Computed values

Hg5Cd12GeSe6S12 (space group Cm) / an optimally tuned hybrid with spin-orbit coupling / calculated band gap: 1.22 eV
LaYO2CN2 (space group Pbam, no. 55) / HSE06 / calculated band gap: 4.48 eV
CuY2LiSe4 (space group Pmc21, no. 26) / DD-r²SCANH with spin-orbit coupling / calculated band gap: 2.66 eV
C9O17S (space group Cm, no. 8) / r²SCAN+D3 / calculated band gap: 5.63 eV
Al2Sc2C3 (space group R-3m, no. 166) / HSE06 / calculated band gap: 0.56 eV
CdSi12O24 (space group Pm, no. 6) / HSE06 / calculated band gap: 3.86 eV
AlLaSr2O5 (space group Ima2, no. 46) / HSE06 / calculated band gap: 5.57 eV
platinum(II) sulfate (space group C2/c, no. 15) / HSE06 / calculated band gap: 3.66 eV
La4Si4O5N6 (space group P213, no. 198) / HSE06 / calculated band gap: 4.82 eV
CdMgS2 (space group Pna21, no. 33) / HSE06 / calculated band gap: 3.34 eV
AsSeS (space group C2, no. 5) / DD-r²SCANH with spin-orbit coupling / calculated band gap: 2.29 eV
Gd2Ge2O7 (space group P41212) / r2SCAN / calculated band gap: 4.50 eV
Co2LaNaO5 (space group P21/m, no. 11) / r²SCAN+U / calculated band gap: 2.58 eV
lead(II) iodide (space group Fd-3m, no. 227) / HSE06 / calculated band gap: 3.37 eV [lab value: PbI2 (P-3m1): band gap 2.32 eV (298 K, direct)]
PbSb (space group Cmcm, no. 63) / r²SCAN+rVV10 / calculated band gap: 0.00 eV [lab value: PbSb (phase not stated): band gap 0 eV (a metal, no gap)]
Co4Ge3As (space group R3) / r2SCAN / calculated band gap: 0.00 eV
post-aragonite strontium carbonate / HSE06 / calculated band gap: 6.59 eV
Tl3GaTe4 (space group I-42m) / HSE06 / calculated band gap: 0.34 eV
Co2VAl (space group Fm-3m) / r2SCAN / calculated band gap: 0.00 eV
NiLuAs (space group F-43m, no. 216) / HSE06 / calculated band gap: 0.69 eV
aluminium phosphide (space group Pbam, no. 55) / HSE06 / calculated band gap: 2.61 eV [lab value: AlP (F-43m): band gap 2.45 eV (300 K, indirect)]
Sn3Zn3Sb6O16 (space group Pccm, no. 49) / HSE06 / calculated band gap: 2.39 eV
CaMg2N2 (space group P-3m1), start: r²SCAN / GW (G₀W₀@r²SCAN) / calculated band gap: 3.81 eV [lab value: band gap 3.25 eV (powder, optical reflectance)]
strontium hexafluorogermanate (space group R-3, no. 148) / G0W0 with spin-orbit coupling / calculated band gap: 10.98 eV
kesterite CZGSe / HSE06 / calculated band gap: 1.09 eV [lab value: band gap 1.38 eV (powder, diffuse reflectance)]
Hf15CuC6N10 (space group Im-3m, no. 229), treated as non-magnetic / r2SCAN / calculated band gap: 0.00 eV
HgWO4 (space group C2/c) / HSE06 / calculated band gap: 3.66 eV
SnGe6Si (space group R3m, no. 160) / HSE06 / calculated band gap: 0.29 eV
BaHgCd2GeS6 (space group Cc) / HSE06 / calculated band gap: 2.73 eV
Hf2AlScAg2Se8 (space group P2221, no. 17) / HSE06 / calculated band gap: 1.27 eV
GaAl3SbAs3 (space group Pmm2) / HSE06 / calculated band gap: 1.36 eV
Sn2Cu4Cs (space group R-3m, no. 166) / r²SCAN+rVV10 / calculated band gap: 0.00 eV